Computed values

## RuNi (P4/mmm), (1 0 1) facet, film thickness 4.2 Å
PBEsol results
E_vac − E_F: 5.3 eV

## HfZrO4 (Cmmm), neutral vacant Hf site, supercell size: 24 atoms, reference: pure elements
MACE-MPA-0 (machine-learned potential) results
formation energy E_f: 15.5 eV

## WS2 (P63/mmc), sheet, 4 layers
PBE+SOC results
electron affinity (EA): 4.1 eV
lab value: WS2 (R3m): electron affinity 3.62 eV (film, 1 layer, inverse photoemission with UPS)

## PbSiC2 (P3m1), N substituting for C (next to 1 Si), 6.25% N
PBEsol results
computed electronic gap between occupied and empty levels: 0.000 eV

## HfZr2CN2 (P-3m1)
PBEsol results
remark: without LO-TO splitting
ω_max(Γ): 600 1/cm

## ZnSiO3 (Cm)
PBE+D3 results
remark: doubtful: it includes the strain energy of another functional's geometry
enthalpy of formation: -2.0 eV atom⁻¹
lab value: ZnSiO3 (phase not stated): formation enthalpy -294.6 kcal/mol, or -2.555 eV/atom (298 K)

## bcc Ta, (1 1 0) facet, film thickness 11.7 Å
rSCAN results
density of electronic states g(E) within roughly 0.2 eV on either side of the Fermi level: 1.270 states/eV per atom

## CoFe (P-6m2), (11-20) facet, film thickness 3.6 Å
PBE results
remark: doubtful
net magnetic moment μ: 2.3 μB per atom

## ScInN2 (Cm)
vdW-DF-cx results
direction-averaged hole mass m_h (harmonic mean): 0.695 mₑ

## Zr4CN3 (C2/m)
PBEsol results
remark: doubtful: the average over energy may be far from the value at the Fermi level itself, and can even change the other way
density of electronic states g(E) within roughly 0.4 eV on either side of the Fermi level: 0.271 states/eV per atom

## CoNiSi2 (Pmn21), (1 0 0) facet, film thickness 9.4 Å
PBEsol results
surface energy σ: 2.3 J/m2

## Sn2Ge3Si3 (P3m1), Mn-on-Si substitution (site 3 of 3), substituted fraction x = 1/12
PBE results
remark: doubtful: the moment doesn't fit the electron count, so bands are partly filled on this k-mesh
total magnetic moment per cell: 3.446 μ_B
maximum site-projected spin moment: 3.259 μ_B

## TiGeO4 (P-421m), (0 0 1) facet, film thickness 11.8 Å
PBEsol results
surface energy σ: 2.0 J/m2

## Al7P2As2Sb3 (R3m)
LAK results
remark: doubtful: it includes the strain energy of another functional's geometry
enthalpy of formation: -0.4 eV atom⁻¹

## PtZnO2 (P4/nmm), atomically thin sheet, 2 monolayers
LAK results
electron affinity (EA): 4.7 eV

## GaP, (1 1 0) facet, film thickness 3.8 Å
CHGNet 0.3.0+D3(BJ) (machine-learned potential) results
surface energy σ: 0.7 J/m2
lab value: surface energy 1.9 J/m² (zinc-blende, (110) face)